Simulation summary

rhombohedral Ag2InSnSb2 (space group R3m)
functional: DFT (PBEsol)
volume: 25.0 A^3/atom

orthorhombic AgNO3 (space group P2_12_12)
functional: DFT (PBEsol)
volume: 12.8 A^3/atom
experiment: AgNO3 (Pbca): volume = 12.97 Å³/atom (diffraction)